DFT results

* Mg2CdZn2Se5 (I-4m2): r2SCAN a-axis lattice constant 4.136 angstrom, lattice constant c 29.55 angstrom, mass per unit volume 4.512 g cm⁻³, nearest-neighbor distance averaged over all atoms 2.517 angstrom
* lithium metasilicate (Cmc21): r2SCAN a-axis lattice constant 9.364 angstrom, b lattice parameter 5.356 angstrom, lattice constant c 4.642 angstrom, mass per unit volume 2.567 g cm⁻³, nearest-neighbor distance averaged over all atoms 1.718 angstrom [experiment: a = 9.36, b = 5.395, c = 4.675 Å (diffraction, on the paper's own axes), density 2.52 g/cm³]
* FeMnNi3 (Cmcm): r2SCAN a-axis lattice constant 3.336 angstrom, b lattice parameter 18.62 angstrom, lattice constant c 3.722 angstrom, mass per unit volume 8.243 g cm⁻³, nearest-neighbor distance averaged over all atoms 2.448 angstrom, distance from manganese to the closest atom in its first coordination shell 2.499 angstrom
* V2Pt3Zn (P4/mmm): r2SCAN a-axis lattice constant 2.730 angstrom, lattice constant c 11.36 angstrom, mass per unit volume 14.76 g cm⁻³, nearest-neighbor distance averaged over all atoms 2.685 angstrom, distance from zinc to the closest atom in its first coordination shell 2.719 angstrom, first-shell Zn bond distance (max.) 2.730 angstrom
* Rh4Co4Hg4Al3Ga (P-43m), at 6 GPa: PBEsol a-axis lattice constant 6.043 angstrom, mass per unit volume 12.04 g cm⁻³, nearest-neighbor distance averaged over all atoms 2.614 angstrom, distance from rhodium to the closest atom in its first coordination shell 2.615 angstrom, first-shell Rh bond distance (max.) 2.619 angstrom, relative volume variation -2.984 %
* Au3Cu (Pmmn), biaxially strained by +0.8% in the (001) plane: r2SCAN a-axis lattice constant 4.729 angstrom, b lattice parameter 5.638 angstrom, lattice constant c 4.884 angstrom, mass per unit volume 16.69 g cm⁻³, nearest-neighbor distance averaged over all atoms 2.788 angstrom, distance from copper to the closest atom in its first coordination shell 2.806 angstrom
* Ta2Sn (I4/mmm): r2SCAN a-axis lattice constant 3.543 angstrom, lattice constant c 9.064 angstrom, mass per unit volume 14.03 g cm⁻³, nearest-neighbor distance averaged over all atoms 2.896 angstrom
* ScIr2Cd (Fm-3m): r2SCAN a-axis lattice constant 6.431 angstrom, mass per unit volume 13.53 g cm⁻³, nearest-neighbor distance averaged over all atoms 2.785 angstrom